Computed values

Crystal & Symmetry & System & Functional & Remark & Result & observed \\
\hline
rhombohedral TaGe2Sb & No. 160 & - & PET-OMat-S (machine-learned potential) & doubtful: it relaxed to a cell whose proportions differ from the given one's by over 8% & wavenumber of the lowest-lying optical phonon at the Brillouin zone centre (negative if imaginary) 76.18 cm^-1 & - \\
monoclinic ZnMg3O4 & No. 12 & (001) biaxial strain, ε = +0.5% & rigid-ion Morse (force field) & - & wavenumber of the lowest-lying optical phonon at the Brillouin zone centre (negative if imaginary) 165.8 cm^-1 & - \\
AlB2-type ZrB2 & P6/mmm & -2.4% biaxial strain in the (0001) plane & PET-MAD-S 1.6 (machine-learned potential) & - & wavenumber of the lowest-lying optical phonon at the Brillouin zone centre (negative if imaginary) 436.2 cm^-1 & - \\
LuF3 & P-3m1 & -1.2% uniaxial strain along [0001] & PBE+D3 & doubtful & wavenumber of the lowest-lying optical phonon at the Brillouin zone centre (negative if imaginary) 113.9 cm^-1 & - \\
RhO2 (rhodium dioxide) & - & sheet, -2% in-plane biaxial strain & PBE & - & wavenumber of the lowest-lying optical phonon at the Brillouin zone centre (negative if imaginary) 465.0 cm^-1 & - \\
In4Ga4P5As3 & Cm & - & SevenNet-l3i5 (machine-learned potential) & - & wavenumber of the lowest-lying optical phonon at the Brillouin zone centre (negative if imaginary) 65.68 cm^-1 & - \\
SrCl2 & Pnnm & - & PET-OMAD-S (machine-learned potential) & - & wavenumber of the lowest-lying optical phonon at the Brillouin zone centre (negative if imaginary) 46.25 cm^-1 & - \\
YLuO3 & R3c & - & PBEsol & - & wavenumber of the lowest-lying optical phonon at the Brillouin zone centre (negative if imaginary) 125.0 cm^-1 & - \\
cubic WCaO3 & No. 221 & - & PBEsol & - & wavenumber of the lowest-lying optical phonon at the Brillouin zone centre (negative if imaginary) -73.85 cm^-1 & - \\
cubic Mo3Ag & No. 221 & - & r2SCAN+rVV10 & - & wavenumber of the lowest-lying optical phonon at the Brillouin zone centre (negative if imaginary) 162.0 cm^-1 & - \\
α-titanium & - & - & revPBE & - & wavenumber of the lowest-lying optical phonon at the Brillouin zone centre (negative if imaginary) 129.4 cm^-1 & - \\
trigonal Au6Cs4S5 & No. 157 & uniaxial ε_[0001] = +1.5%, ε⊥ = 0 & PBEsol & - & wavenumber of the lowest-lying optical phonon at the Brillouin zone centre (negative if imaginary) 20.25 cm^-1; average ε∞ 4.529; n∞ (orientational average) 2.128; optical birefringence (extraordinary minus ordinary) -0.284 & - \\
antifluorite lithium sulfide & No. 225 & - & PBE & - & wavenumber of the lowest-lying optical phonon at the Brillouin zone centre (negative if imaginary) 321.4 cm^-1 & - \\
4H-silicon carbide & - & (0001) biaxial strain, ε = +1.5% & LDA & - & wavenumber of the lowest-lying optical phonon at the Brillouin zone centre (negative if imaginary) 191.2 cm^-1; average ε∞ 7.139 & unstrained SiC (4-layer polytype, P63mc): electronic permittivity = 6.56 (in the basal plane, long-wavelength limit of Cauchy fit to measured indices) \\
rhombohedral Sn2PdAgAu4 & No. 160 & - & PET-OMat-S (machine-learned potential) & - & wavenumber of the lowest-lying optical phonon at the Brillouin zone centre (negative if imaginary) 20.03 cm^-1 & - \\
AlB2 & P6/mmm & - & MACE-MPA-0 (machine-learned potential) & - & wavenumber of the lowest-lying optical phonon at the Brillouin zone centre (negative if imaginary) 245.0 cm^-1 & - \\